crystal; space group; case; functional; calculated electronic band gap [eV]; experiment
ordered In0.5Al1.5O3; C2/m; -; HSE06; 5.0; -
8H-ZnS; P63mc; -; PBE; 2.0; band gap = 3.83 eV (8H)
calcite-type GaBO3; -; uniaxially strained by -1.5% along [1-100], zero transverse strain; LDA; 4.2; -
Co6 Pd1; C2/m; under biaxial strain of -2.4% in the (001) plane; PBEsol; 0.0; -
ordered W0.5Mo0.5S2; P-6m2; 1 GPa; GW (G0W0@PBE); 1.1; W0.5Mo0.5S2 (alloy, P63/mmc) at ambient pressure: band gap = 1.4 eV (photoluminescence at ambient conditions)
ordered In0.25Ga0.25Al0.5N; Pm; under biaxial strain of +2% in the (001) plane; HSE06@PBE; 2.6; -
LaLuSi2O7; C2; +2.25% shear strain between [100] and [010]; PBE0@PBE; 7.5; -
ZrWSn2Se4S4; C2/m; +1.5% biaxial strain in the (100) plane; PBE; 0.0; -
CdCl2-type NiCl2; -; -; rev-vdW-DF2; 0.8; band gap = 4.7 eV (single crystal, 100 K, photoconductivity)
O2 Si1; Ima2; under biaxial strain of +1.5% in the (001) plane; r2SCAN; 6.3; unstrained O2 Si1 (phase not stated): band gap = 9.0 eV (300 K)
Hf1 O4 Si1; I-4m2; under biaxial strain of +0.75% in the (001) plane; HSE06@PBE; 5.9; unstrained Hf1 O4 Si1 (amorphous): band gap = 6.0 eV
Ge3Si5; Cm; -; HSE06@PBE; 0.8; -
B1 Be2 F2 O3 Rb1; R32; -; PBE0@PBE; 8.7; optical gap = 8.18 eV (UV absorption edge)
Pb1 Se4 W1; I41/a; -; HSE06@PBE; 0.8; -
Bi1 Li7 O6; R3; -; HSE06; 3.7; -
LaBiAl2O6; P42/mcm; -1% biaxial strain in the (001) plane; r2SCAN+D3(BJ); 3.3; -